| compound | symmetry | system | theory | remark | computed E_gap [eV] | experimental value |
|---|---|---|---|---|---|---|
| SrZnO2 (strontium zinc oxide) | R-3m, No. 166 | - | DFT (r2SCAN) | - | 2.82 | SrZnO2 (Pnma): band gap = 3.95 eV (nanostructure, optical absorption edge) |
| LiYS2 | R-3m | - | DFT (PBEsol) | - | 1.73 | - |
| BeZnCd2Se4 (beryllium zinc cadmium selenide) | P-42m, No. 111 | - | DFT-LDA | - | 1.02 | - |
| Au2HgSiS3Te | Cm, No. 8 | +1.5% isotropic strain within the (001) plane | r2SCAN+rVV10 | - | 0.33 | - |
| ordered Mg0.5Zn0.5O | R-3m, No. 166 | under uniaxial strain of +1.6% in the [0001] direction, other dimensions fixed | DFT (r2SCAN) | - | 2.82 | Mg0.5Zn0.5O (alloy, P63mc): band gap = 4.5 eV (film) |
| BaWF6 (barium tungsten fluoride) | R-3m, No. 166 | - | B3LYP | doubtful: a missing or small moment may come from starting with too little spin, or none | 1.84 | - |
| CaZrCo2 | P4/mmm | - | DFT (PBEsol) | - | 0.00 | - |
| CdGa2 | I41/amd | - | hybrid DFT (HSE06) | - | 0.00 | - |
| Sr3Zn3BiAs2H3 | R3 | at 2.5 GPa | DD-r2SCANH | - | 2.03 | - |
| Ga7AlP8 | R3m | - | r2SCANh | - | 2.31 | - |
| Zr3N4 (zirconium nitride) | C2/m, No. 12 | - | DSH+SOC | - | 1.87 | Zr3N4 (phase not stated): band gap = 2.2 eV (approximate value) |
| Pb3Ge5 | Pmm2 | - | WC | - | 0.00 | - |